Simulation summary

Within hybrid HSE06, Reuss's bound at 300 K, FeN in F-43m, cubic is found to have a Reuss bulk modulus at 300 K by HSE06 of 176.3 GPa. In the lab, FeN (P63/mmc) shows a bulk modulus of 185 GPa (single crystal, single-crystal synchrotron XRD in a diamond anvil cell).
Hf2InN in P63/mmc was studied in the Boltzmann equation for a metal (r2SCAN, scaled by Ziman's formula, with PBEsol's spin-orbit correction), where its phonon-limited resistivity at 77 K by Ziman's formula equals 4.10 μΩ cm.
Within r2SCAN, the (001) surface of Nd3Rh7Sb4 in C2/m is found to have a surface energy of 1.11 J/m2.
Within PBE0, alpha-Ga2O3 in R-3c (remark: without LO-TO splitting) is found to have a top optical phonon of 709 cm-1. Measurements on Ga2O3 (corundum, R-3c) find a highest zone-centre phonon of 686.7 cm⁻¹ (film, Raman scattering).
Ru3Nb2Ca in P4/mmm, tetragonal was studied in r2SCAN, where its energy of formation equals -0.24 eV/atom.
Within r2SCAN+rVV10, an AlInS3(10-11) slab in P61, hexagonal is found to have a surface energy of 0.61 J/m2.
Within r2SCAN, a Pd2GdCaAs2(10-14) slab in P63/mmc, hexagonal is found to have a work function of 4.11 eV.
Mn3Cr2Ge3O12 in Ia-3d was studied in r2SCAN+U, where its volume equals 10.9 Å³/atom. As measured, it has a volume of 10.80 Å³/atom (293 K, diffraction).
a Co2Sc3Ge3(010) slab in Cmcm, orthorhombic was studied in r2SCAN+rVV10, where its surface energy equals 1.36 J/m2.
Within r2SCAN+rVV10, CsSbAsS4 in P-1 is found to have a lowest optical vibration at Γ of 40 cm⁻¹, a highest vibration at Γ, with the longitudinal shift of 465 cm⁻¹ and a mean frequency of the polar vibrations of 78 cm⁻¹.
The (101) surface of Sr3Ta2O8 in I41/a was studied in r2SCAN, where its ionization energy equals 6.00 eV.
Within r2SCAN, a ZrSc4N5(112) slab in I4/mmm, tetragonal is found to have a surface energy of 1.79 J/m2.